Q: What does r²SCAN give for monoclinic CoRh<sub>3</sub>Ir<sub>4</sub> [C2/m]?
A: The average volume per atom is 13.7 Å³ per atom.

Task: estimate the r²SCAN result for tetragonal La<sub>2</sub>Ni<sub>3</sub>GaGe<sub>4</sub> [P-4m2].
Answer: average volume per atom 17.6 Å³ per atom

Task: estimate the r²SCAN result for monoclinic Ca<sub>2</sub>In<sub>3</sub>Ga<sub>2</sub> [C2/m].
Answer: average volume per atom 24.4 Å³ per atom

Task: estimate the r²SCAN result for filled skutterudite Fe4P12Tb.
Answer: average volume per atom 13.7 Å³ per atom

Task: estimate the r²SCAN result for tetragonal Y<sub>5</sub>GeP<sub>4</sub> [I4/m].
Answer: average volume per atom 23.4 Å³ per atom

Task: estimate the r2SCAN+rVV10 result for monoclinic C<sub>4</sub>H<sub>3</sub>N<sub>5</sub>O<sub>3</sub> [P2<sub>1</sub>/c].
Answer: average volume per atom 10.2 Å³ per atom
Experiment gives it a volume of 11.13 Å³/atom (293 K, diffraction).

Task: estimate the r²SCAN result for cubic TlFeC<sub>3</sub>O<sub>4</sub>N [P2<sub>1</sub>3].
Answer: average volume per atom 17.4 Å³ per atom
In experiments on TlFeC3O4N (P213), the volume is 17.35 Å³/atom (diffraction).

Q: What does r²SCAN give for monoclinic Ca<sub>2</sub>MgAu<sub>2</sub>In<sub>3</sub> [Cm]?
A: The average volume per atom is 23.6 Å³ per atom.

Q: What does r²SCAN give for trigonal CrMnInC [P-3m1]?
A: The average volume per atom is 13.4 Å³ per atom.

Task: estimate the r²SCAN result for monoclinic Ti<sub>6</sub>TaMo<sub>2</sub> [C2/m].
Answer: average volume per atom 16.8 Å³ per atom

Task: estimate the r²SCAN result for tetragonal NiRh<sub>4</sub>Pd [P4/mmm].
Answer: average volume per atom 13.5 Å³ per atom

Q: What does r²SCAN give for monoclinic KTlSn<sub>2</sub>F<sub>6</sub> [C2/c]?
A: The average volume per atom is 20.2 Å³ per atom.

Task: estimate the r²SCAN result for tetragonal La<sub>2</sub>Pd<sub>3</sub>Ga<sub>4</sub>Ge [P-4m2].
Answer: average volume per atom 19.8 Å³ per atom

Q: What does r²SCAN give for monoclinic Ga<sub>4</sub>Sn [C2/m]?
A: The average volume per atom is 21.3 Å³ per atom.

Q: What does r²SCAN give for La3YNi8 [R3m]?
A: The average volume per atom is 16.0 Å³ per atom.

Q: What does r²SCAN give for orthorhombic BaSr<sub>5</sub>Mg<sub>6</sub> [Cmmm]?
A: The average volume per atom is 37.7 Å³ per atom.

Q: What does r²SCAN give for cubic Ca<sub>3</sub>Rh<sub>4</sub>P<sub>4</sub> [I-43m]?
A: The average volume per atom is 17.9 Å³ per atom.

Q: What does r2SCAN+rVV10 give for monoclinic Na<sub>2</sub>CeAcSe<sub>4</sub> [P2/m]?
A: The average volume per atom is 28.7 Å³ per atom.

Q: What does r²SCAN give for orthorhombic VMo<sub>2</sub>Si [Ama2]?
A: The average volume per atom is 13.9 Å³ per atom.

Task: estimate the r2SCAN+U+rVV10 result for KCdCrCl6 [P-31c].
Answer: average volume per atom 26.9 Å³ per atom

Q: What does r2SCAN+rVV10 give for Rb2Li2GeS4 [C2/c]?
A: The average volume per atom is 24.6 Å³ per atom.

Task: estimate the r2SCAN+rVV10 result for rhombohedral TlIn<sub>2</sub>NpI<sub>6</sub> [R3].
Answer: average volume per atom 45.5 Å³ per atom

Q: What does r²SCAN give for CeAg2UO2Se2 [P4mm]?
A: The average volume per atom is 19.3 Å³ per atom.

Task: estimate the r2SCAN+rVV10 result for Ba3SrS [Pm-3m].
Answer: average volume per atom 51.1 Å³ per atom